Computed values

NiPtSc₂ (Fm3̄m) by r²SCAN → cell volume per atom 16.7 Å³/atom
Ca₂Co₂Ge₂N (C2/m) by r²SCAN → cell volume per atom 16.3 Å³/atom
GaHPRb (P3m1) by r²SCAN → cell volume per atom 21.3 Å³/atom
As₂K₄O₇ (C2/c) by r²SCAN → cell volume per atom 18.3 Å³/atom
Br₄Cl₂In₂U (C2/m) by r2SCAN+U → cell volume per atom 35.6 Å³/atom
Al₉Ni₃Y (R32) by r²SCAN → cell volume per atom 15.9 Å³/atom
Na₂O₃Zn₂ (P2₁/c) by r²SCAN → cell volume per atom 12.7 Å³/atom [measured: volume = 12.91 Å³/atom (diffraction)]
CmSbSe (P4/nmm) by r2SCAN+rVV10 → cell volume per atom 25.9 Å³/atom